{"compound": "Zr2N2O", "space_group": "C2/m", "method": "DFT-PBEsol", "E_form [eV atom⁻¹]": -2.24}
{"compound": "GaAl4As5", "space_group": "I-4m2", "system": "(100) surface, 8.0 Å slab", "method": "DFT-PBEsol", "conduction band minimum below the vacuum level [eV]": 4.29}
{"compound": "Zr3GaC", "space_group": "Cmcm", "method": "hybrid DFT (HSE06)", "average DOS within approximately ±0.4 eV of the Fermi level [states/eV per atom]": 0.485}
{"compound": "W4MoC5", "space_group": "P-6m2", "method": "hybrid DFT (HSE06)", "average DOS within approximately ±0.4 eV of the Fermi level [states/eV per atom]": 0.116, "arithmetic mean of the Voigt and Reuss shear moduli [GPa]": 307.6, "polycrystalline Young's modulus (Hill) [GPa]": 741.4, "single-crystal elastic constant C11 [GPa]": 759.0, "single-crystal elastic constant C12 [GPa]": 262.5, "single-crystal elastic constant C13 [GPa]": 173.7}
{"compound": "ScPtNiGa", "space_group": "P6_3mc", "system": "(10-10) surface, 7.2 Å slab", "method": "HISS+SOC", "remark": "doubtful: it includes the strain energy of another functional's geometry", "surface energy γ [J m⁻²]": 2.08}
{"compound": "MoIr7", "space_group": "Fm-3m", "method": "rMS-RPBEl", "average DOS within approximately ±0.4 eV of the Fermi level [states/eV per atom]": 0.764}
{"compound": "Ta2Cr2O11", "space_group": "R-3m", "system": "2D sheet, thickness 1 layer", "method": "TM", "remark": "doubtful: it includes the strain energy of another functional's geometry", "E_form [eV atom⁻¹]": -2.10}
{"compound": "Pb8S4Se3Te", "space_group": "P-1", "method": "hybrid DFT (HSE06)", "cell length a [Å]": 4.321, "unit cell dimension b [Å]": 7.482, "cell length c [Å]": 14.99}
{"compound": "BaFeRhP2", "space_group": "I-4m2", "system": "(100) surface, 3.8 Å film", "method": "DFT-PBEsol", "remark": "doubtful", "magnetic moment [Bohr magnetons per atom]": 0.39}
{"compound": "WSiC2", "space_group": "R3m", "method": "DFT (r2SCAN)", "average DOS within approximately ±0.4 eV of the Fermi level [states/eV per atom]": 0.345}
{"compound": "CdHgS2", "space_group": "Pna2_1", "method": "hybrid DFT (HSE06)", "V/N [Å^3/atom]": 25.7}
{"compound": "TaNb2C2", "space_group": "R-3m", "system": "(11-20) surface, 4.7 Å slab", "method": "DFT (r2SCAN)", "average nearest-neighbor distance [Å]": 2.071, "slab thickness between the outermost nuclei [Å]": 3.064, "shortest interatomic distance d_min [Å]": 2.009}
{"compound": "In4P3As", "space_group": "Pmm2", "system": "arsenic-site germanium, 1 out of 4", "method": "PET-OMat-S (machine-learned potential)", "substitution energy [eV]": 1.18}
{"compound": "Pd2NiAu", "space_group": "P4/mmm", "system": "Zn substituting for Au, 1 in 8", "method": "DFT (r2SCAN)", "remark": "doubtful: it includes the strain energy of another functional's geometry", "substitution energy [eV]": -0.77}
{"compound": "BaSrPbF6", "space_group": "Imm2", "method": "AM05", "remark": "doubtful: it includes the strain energy of another functional's geometry", "E_form [eV atom⁻¹]": -3.31}
{"compound": "Cs3La3Te5S", "space_group": "Cm", "method": "PET-OMAD-S (machine-learned potential)", "E_form [eV atom⁻¹]": -1.42}
{"compound": "Ta5Si3", "space_group": "Fmmm", "system": "silicon-site indium (10-fold site), 1 out of 12", "method": "MS-PBEl", "average DOS within approximately ±0.4 eV of the Fermi level [states/eV per atom]": 0.337}
{"compound": "Pd4Cu3In2", "space_group": "C2/m", "system": "(010) surface, 4.0 Å slab", "method": "hybrid DFT (HSE06)", "average DOS within approximately ±0.2 eV of the Fermi level [states/eV per atom]": 0.392}
{"compound": "SrLaAgSeTe2", "space_group": "Cmcm", "system": "selenium-site arsenic, 1 out of 6", "method": "optPBE-vdW", "remark": "doubtful", "total spin magnetic moment of the cell [Bohr magnetons]": 0.310, "largest local magnetic moment (spin contribution) [Bohr magnetons]": 0.057}
{"compound": "SrPdSi3", "space_group": "I4mm", "system": "silicon-site tin (5-fold site), 1 out of 27", "method": "DFT (r2SCAN)", "cell length a [Å]": 4.328, "average distance from the dopant site to its 5 nearest neighbors [Å]": 2.770, "ΔV_atom/V_atom [%]": 1.613}
{"compound": "K2Hg2SO3Cl4", "space_group": "P2_1/m", "system": "neutral antisite sulfur on the mercury sublattice (next to 2 Cl), supercell size: 24 atoms", "method": "r2SCAN+D3(BJ)", "remark": "doubtful", "calculated largest E_g near the Fermi energy [eV]": 0.944}
{"compound": "RuB", "space_group": "I41md", "system": "(110) surface, 5.0 Å film", "method": "DFT (r2SCAN)", "surface energy γ [J m⁻²]": 3.25}
{"compound": "LaInO", "space_group": "P4/nmm", "system": "neutral interstitial hydrogen atom, supercell size: 24 atoms", "method": "DFT (r2SCAN)", "average DOS within approximately ±0.4 eV of the Fermi level [states/eV per atom]": 0.365}
{"compound": "NaAu3TiTe4", "space_group": "P-43m", "system": "neutral titanium vacancy, supercell size: 36 atoms", "method": "DFT-PBEsol", "remark": "doubtful: the moment doesn't fit the electron count, so bands are partly filled on this k-mesh", "total spin magnetic moment of the cell [Bohr magnetons]": 1.057, "largest local magnetic moment (spin contribution) [Bohr magnetons]": 0.086}
{"compound": "MnIr2Ni6", "space_group": "P-1", "system": "(100) surface, 8.6 Å film", "method": "DFT (r2SCAN)", "remark": "not the ground state", "electron work function [eV]": 4.76}
{"compound": "ULa2O6", "space_group": "P-3m1", "system": "(11-20) surface, 3.9 Å slab", "method": "BLYP", "conduction band minimum below the vacuum level [eV]": 3.26}
{"compound": "La3RhAg2In3", "space_group": "P-62m", "system": "(10-10) surface, 19.5 Å film", "method": "hybrid DFT (HSE06)", "average DOS within approximately ±0.2 eV of the Fermi level [states/eV per atom]": 0.683}
{"compound": "GeSe", "space_group": "R-3m", "system": "2D sheet, thickness 1 layer", "method": "MVS", "remark": "doubtful", "valence band maximum below the vacuum level [eV]": 6.29, "measured": "GeSe (orthorhombic (GeS-type, Pnma)): ionisation energy = 5.47 eV (photoemission)"}
{"compound": "La3AuZn2", "space_group": "P4/mmm", "system": "(110) surface, 7.9 Å slab", "method": "HISS", "calculated energy gap [eV]": 0.00}
{"compound": "In2Sn7", "space_group": "P-31m", "system": "(10-10) surface, 9.9 Å slab", "method": "DFT (LDA)", "remark": "doubtful: the cells may differ in a second way, such as a distortion that only some of them made, so their differences needn't come from the stated change", "electron work function [eV]": 3.99}
{"compound": "La3Fe2Sb3O14", "space_group": "R-3m", "method": "SevenNet-0 (machine-learned potential)", "V/N [Å^3/atom]": 13.6}
{"compound": "Ti4AlN3", "space_group": "P63/mmc", "system": "Au substituting for Al, 25% Au", "method": "DFT (r2SCAN)", "cell length a [Å]": 2.989, "cell length c [Å]": 23.41, "average distance from the dopant site to its 12 nearest neighbors [Å]": 2.917, "ΔV_atom/V_atom [%]": 0.298}